First-principles data

## SrCaRu2O6 (P4/mmm), at 8 GPa
MACE-MPA-0 (machine-learned potential) results
V/N: 12 Å³ per atom

## BiTlK2Cl6 (Fm-3m, No. 225)
PBEsol results
V/N: 36 Å³ per atom

## silicon carbide (R3m, No. 160), under an applied pressure of 3 GPa
Tersoff (force field) results
remark: doubtful: it relaxed to a cell whose proportions differ from the given one's by over 8%
V/N: 11 Å³ per atom
lab value: SiC (P3m1) at ambient pressure: volume = 10.34 Å³/atom (diffraction)

## LiSbOS (R3m)
vdW-DF-C09 results
V/N: 16 Å³ per atom

## NbTaLi2O6 (R-3, No. 148), uniaxial strain ε = +0.8% along [1-100]
PBE results
V/N: 11 Å³ per atom

## Pt3Pd (Cmmm)
EAM (force field) results
V/N: 15 Å³ per atom

## A15 PtNb3, ε_biax = +2% in the (001) plane
PBEsol results
V/N: 17 Å³ per atom
lab value: unstrained PtNb3 (Pm-3n): volume = 17.13 Å³/atom (diffraction)

## ordered GaP0.25As0.75 (Pm, No. 6), under an applied pressure of 0.5 GPa
GFN1-xTB (tight binding) results
V/N: 23 Å³ per atom

## AlIn2N3 (Imm2, No. 44), uniaxial strain ε = -2.4% along [001]
SevenNet-l3i5+D3(BJ) (machine-learned potential) results
V/N: 14 Å³ per atom

## HfSi4C3Ge2 (R3m)
rev-vdW-DF2 results
V/N: 14 Å³ per atom

## antifluorite lithium sulfide (Fm-3m, No. 225)
PBE results
V/N: 15 Å³ per atom
lab value: volume = 15.62 Å³/atom (diffraction)

## Zr2TiLi (Pmm2, No. 25), under an applied pressure of 6 GPa
PBEsol results
V/N: 18 Å³ per atom